[GGA-PBEsol] As5BGa2In2 [Cm, monoclinic], under uniaxial strain of -2% in the [100] direction: volume per atom = 22.3 Å3/atom
[r²SCAN] MnFe4Co2Pd [I4/mmm]: volume per atom = 12.4 Å3/atom
[PET-MAD-S 1.6+D3(BJ) (machine-learned potential)] CsNa2Se4Ta [I-42m, tetragonal]: volume per atom = 32.2 Å3/atom
[HSE] IrCu4Ag [P3m1], +3% uniaxial strain along [11-20]: volume per atom = 13.6 Å3/atom
[rVV10] alpha-PbO [P4/nmm], -2% uniaxial strain along [100]: volume per atom = 20.8 Å3/atom [experimental value: unstrained PbO (P4/nmm): volume 19.83 Å³/atom (295 K, diffraction)]
[rVV10] C4H3N3 [Pc, monoclinic], pressure: 1.5 GPa: volume per atom = 9.5 Å3/atom [experimental value: C4H3N3 (Pc) at ambient pressure: volume 10.74 Å³/atom (158 K, diffraction)]
[GGA-PBEsol] Co2Ga3 [P-4c2, tetragonal]: volume per atom = 13.2 Å3/atom
[r²SCAN] In7Pd3 [Im-3m, cubic], under uniaxial strain of +1.2% in the [001] direction: volume per atom = 21.7 Å3/atom